{"formula": "cerussite (PbCO3)", "sg": "Pnma", "xc": "r2SCAN+D3", "length of lattice vector a [Å]": 6.035, "b-axis lattice constant [Å]": 5.183, "cell length c [Å]": 8.530, "measured": "a = 6.141, b = 5.179, c = 8.492 Å (diffraction, on the paper's own axes)"}
{"formula": "gray Se", "xc": "r2SCAN0", "length of lattice vector a [Å]": 4.683, "cell length c [Å]": 4.873, "measured": "a = 4.36 Å (γ, hexagonal)"}
{"formula": "Pd3P2S8", "sg": "P-3m1", "xc": "rev-vdW-DF2", "length of lattice vector a [Å]": 6.871, "cell length c [Å]": 7.319, "measured": "a = 6.836, c = 7.239 Å (diffraction)"}
{"formula": "PdPb2", "sg": "I4/mcm", "xc": "optB86b-vdW", "length of lattice vector a [Å]": 6.944, "cell length c [Å]": 5.869, "measured": "a = 6.849, c = 5.833 Å (CuAl2 type, X-ray diffraction)"}
{"formula": "orthorhombic KCN", "sg": "Pmmn", "xc": "PBE+D3", "length of lattice vector a [Å]": 4.161, "b-axis lattice constant [Å]": 6.108, "cell length c [Å]": 5.306, "measured": "a = 4.192 Å (5 K, neutron powder diffraction, on the paper's own axes)"}
{"formula": "TiBr2", "sg": "P-3m1", "xc": "B3LYP", "remark": "it relaxed far from the starting structure", "length of lattice vector a [Å]": 3.994, "cell length c [Å]": 10.397, "measured": "a = 3.629, c = 6.492 Å (CdI2 type)"}
{"formula": "Ba2YInSe5", "sg": "Cmc21", "xc": "revTPSS", "length of lattice vector a [Å]": 4.286, "b-axis lattice constant [Å]": 18.839, "cell length c [Å]": 13.327, "measured": "a = 4.252, b = 18.74, c = 13.271 Å (153 K, diffraction, on the paper's own axes)"}
{"formula": "Rb2Cu2TiS4", "sg": "P42/mcm", "xc": "r2SCAN", "length of lattice vector a [Å]": 5.593, "cell length c [Å]": 13.296, "measured": "a = 5.605, c = 13.154 Å (153 K, X-ray diffraction)"}
{"formula": "CsSbSe2", "sg": "P21/c", "xc": "r2SCAN", "length of lattice vector a [Å]": 7.833, "b-axis lattice constant [Å]": 10.288, "cell length c [Å]": 7.494, "β angle [degrees]": 102.21}
{"formula": "CuSO4", "sg": "Pnma", "xc": "optB86b-vdW", "length of lattice vector a [Å]": 8.438, "b-axis lattice constant [Å]": 6.663, "cell length c [Å]": 4.889, "measured": "a = 8.39, b = 6.69, c = 4.83 Å (diffraction, on the paper's own axes)"}
{"formula": "chalcopyrite CuGaS2", "sg": "I-42d", "xc": "rVV10", "length of lattice vector a [Å]": 5.399, "cell length c [Å]": 10.685, "measured": "a = 5.347, c = 10.474 Å (chalcopyrite, 298 K)"}
{"formula": "Ti4Ni2O", "sg": "Fd-3m", "xc": "revPBE", "length of lattice vector a [Å]": 11.400, "measured": "a = 11.3 Å (E9_3)"}
{"formula": "LaB6", "sg": "Pm-3m", "xc": "revTPSS", "length of lattice vector a [Å]": 4.135, "measured": "a = 4.156 Å (cubic hexaboride)"}
{"formula": "CdCl2-type CoCl2", "sg": "R-3m", "xc": "r2SCAN", "length of lattice vector a [Å]": 3.548, "cell length c [Å]": 17.922, "measured": "a = 3.553, c = 17.39 Å (CdCl2 type)"}
{"formula": "cubanite (CuFe2S3)", "xc": "r2SCAN0", "length of lattice vector a [Å]": 6.289, "b-axis lattice constant [Å]": 11.231, "cell length c [Å]": 6.545, "measured": "a = 6.234, b = 11.12, c = 6.468 Å (X-ray focusing powder camera, on the paper's own axes)"}
{"formula": "TlBiTe2", "sg": "R-3m", "xc": "OFR2", "length of lattice vector a [Å]": 4.503, "cell length c [Å]": 23.357, "measured": "a = 4.526, c = 23.116 Å (CsCl2I type)"}
{"formula": "PrAs", "sg": "Fm-3m", "xc": "HSEsol", "length of lattice vector a [Å]": 6.025, "measured": "a = 6.01 Å (NaCl type, 298 K)"}
{"formula": "AlB2-type LuB2", "sg": "P6/mmm", "xc": "AM05", "length of lattice vector a [Å]": 3.212, "cell length c [Å]": 3.655, "measured": "a = 3.244 Å (AlB2 type)"}
{"formula": "wurtzite CuH", "xc": "rVV10", "length of lattice vector a [Å]": 2.878, "cell length c [Å]": 4.640, "measured": "a = 2.893, c = 4.614 Å (wurtzite)"}
{"formula": "olivine-type Tm2ZnS4", "xc": "optB88-vdW", "length of lattice vector a [Å]": 13.330, "b-axis lattice constant [Å]": 7.755, "cell length c [Å]": 6.288, "measured": "a = 13.308, b = 7.769, c = 6.285 Å (diffraction, on the paper's own axes)"}
{"formula": "CsVO3", "sg": "Pbcm", "xc": "HSEsol", "length of lattice vector a [Å]": 5.422, "b-axis lattice constant [Å]": 12.164, "cell length c [Å]": 5.727, "measured": "a = 5.393, b = 12.249, c = 5.786 Å (diffraction, on the paper's own axes)"}
{"formula": "CsCl-type CsI", "sg": "Pm-3m", "xc": "r2SCAN+rVV10", "length of lattice vector a [Å]": 4.537, "measured": "a = 4.56 Å (CsCl type)"}
{"formula": "TaCl4", "sg": "C2/m", "xc": "BLYP", "length of lattice vector a [Å]": 20.733, "b-axis lattice constant [Å]": 6.984, "cell length c [Å]": 13.783, "β angle [degrees]": 131.41, "measured": "a = 11.898, b = 6.775, c = 8.145 Å (diffraction cell quoted from ICSD 402406, on the paper's own axes)"}
{"formula": "RbBa2P5O15", "sg": "Pc", "xc": "LDA", "length of lattice vector a [Å]": 8.537, "b-axis lattice constant [Å]": 7.199, "cell length c [Å]": 13.587, "β angle [degrees]": 128.39}
{"formula": "Hf5Sn3", "sg": "P63/mcm", "xc": "PBEsol", "length of lattice vector a [Å]": 8.344, "cell length c [Å]": 5.652, "measured": "a = 8.391, c = 5.823 Å (diffraction)"}
{"formula": "D024 TiPd3", "sg": "P63/mmc", "xc": "revTPSS", "length of lattice vector a [Å]": 5.475, "cell length c [Å]": 8.945, "measured": "a = 5.489, c = 8.964 Å (DO24)"}
{"formula": "L21 Co2VGa", "xc": "revPBE+D3", "length of lattice vector a [Å]": 5.672, "measured": "a = 5.782 Å (diffraction)"}
{"formula": "scheelite-type SrMoO4", "sg": "I41/a", "xc": "optB88-vdW", "length of lattice vector a [Å]": 5.420, "cell length c [Å]": 12.040, "measured": "a = 5.38, c = 11.97 Å (scheelite type)"}
{"formula": "K2SiO3", "sg": "P21/c", "xc": "LAK", "length of lattice vector a [Å]": 6.254, "b-axis lattice constant [Å]": 12.693, "cell length c [Å]": 15.733, "β angle [degrees]": 107.43}
{"formula": "L21 Ru2VGe", "xc": "revTPSS", "length of lattice vector a [Å]": 5.962}
{"formula": "Bi4Ge3O12", "sg": "I-43d", "xc": "r2SCANh", "length of lattice vector a [Å]": 10.527, "measured": "a = 10.527 Å (eulytite type)"}
{"formula": "o-LiBH4", "xc": "vdW-DF2", "length of lattice vector a [Å]": 6.864, "b-axis lattice constant [Å]": 4.505, "cell length c [Å]": 6.782}